Simulation summary

Pd3Al2 (I4/mmm); r²SCAN; cell volume per atom 14 A^3/atom
V6C3N2 (C2/m); r2SCAN+SOC; cell volume per atom 10 A^3/atom
CsLiAg2Te2 (P-3m1); SevenNet-0+D3(BJ) (machine-learned potential); cell volume per atom 29 A^3/atom
KGaTe2 (I-42d); AM05; cell volume per atom 37 A^3/atom
TiNbRu2 (P4/mmm); AM05; cell volume per atom 15 A^3/atom
V4NiPd (Cmmm); GGA-PBEsol; cell volume per atom 13 A^3/atom
ZrCuGe2 (P4/nmm); mBEEF; cell volume per atom 16 A^3/atom
Al3P2As (P-4m2), 3 GPa; PET-OMat-S+D3(BJ) (machine-learned potential); cell volume per atom 20 A^3/atom
HfMoN2 (P-6); r2SCAN+SOC; cell volume per atom 12 A^3/atom
fcc copper; LDA; cell volume per atom 11 A^3/atom [observed: volume 11.81 Å³/atom (diffraction)]
RhPt5 (C2/m); HSE; cell volume per atom 15 A^3/atom
Ti2NbAu (P4/mmm); r²SCAN; cell volume per atom 17 A^3/atom
Mn2SnS4 (Cmmm); HSE; cell volume per atom 20 A^3/atom
HfSn2PtS8 (C2/m); GGA-PBEsol; cell volume per atom 22 A^3/atom
KGaPH (P3m1); LDA; cell volume per atom 19 A^3/atom
argentous oxide (Ag2O) (Fm-3m); r2SCAN+rVV10; cell volume per atom 15 A^3/atom [observed: Ag2O (Pn-3m): volume 17.98 Å³/atom (diffraction)]
CaYPt4Ga2 (P-6m2); r²SCAN; cell volume per atom 19 A^3/atom
Ag5F4Br (I4/m); GGA-PBEsol; cell volume per atom 16 A^3/atom
CsMg4PAs2 (P4/mmm), (100) in-plane biaxial strain of -1%; LDA; cell volume per atom 24 A^3/atom
cubic strontium difluoride (Fm-3m); r²SCAN; cell volume per atom 16 A^3/atom [observed: volume 16.26 Å³/atom (diffraction)]
GaAl2P2Sb (I-4m2), 1 GPa; r²SCAN; cell volume per atom 23 A^3/atom
BaSrMgMoO6 (F-43m); PET-MAD-S 1.6 (machine-learned potential); cell volume per atom 13 A^3/atom
Ag2Hf2NbPO10 (C2); BLYP; cell volume per atom 15 A^3/atom
Cs4TlI4Cl (I4), -0.8% uniaxial strain along [100]; LDA; cell volume per atom 48 A^3/atom
IrCu3 (Pm-3m); SevenNet-0 (machine-learned potential); cell volume per atom 13 A^3/atom
GaPbIO6 (P312); GGA-PBEsol; cell volume per atom 14 A^3/atom
Au2Al (P-62m); PET-OMAD-S (machine-learned potential) (remark: doubtful: it relaxed to a cell whose proportions differ from the given one's by over 8%); cell volume per atom 16 A^3/atom
V2CGa (R-3m); r²SCAN; cell volume per atom 12 A^3/atom
RbNaAsH (P3m1); r²SCAN; cell volume per atom 27 A^3/atom
LiGaSeS (I2_12_12_1); AM05; cell volume per atom 22 A^3/atom
CdGa4Bi4O (R3m); r²SCAN; cell volume per atom 29 A^3/atom
Bi2Se2Te (C2/m); rVV10; cell volume per atom 32 A^3/atom [observed: Bi2Se2Te (R-3m): volume 29.43 Å³/atom (diffraction)]